Computed values

| Compound | Symmetry | Case | Method | Atomic volume [Å^3/atom] | experiment |
|---|---|---|---|---|---|
| V5Au | Cmmm | - | hybrid DFT (HSE06) | 13.7 | - |
| chalcopyrite AgAlSe2 | I-42d | - | DFT (r2SCAN) | 24.6 | volume 23.83 Å³/atom (diffraction) |
| BaMgAuGa₂ | Imm2 | - | PET-OMat-S (machine-learned potential) | 24.4 | - |
| AlGe₂Sb | I4̄2d | +1.6% biaxial strain parallel to (001) | DFT (LDA) | 25.9 | - |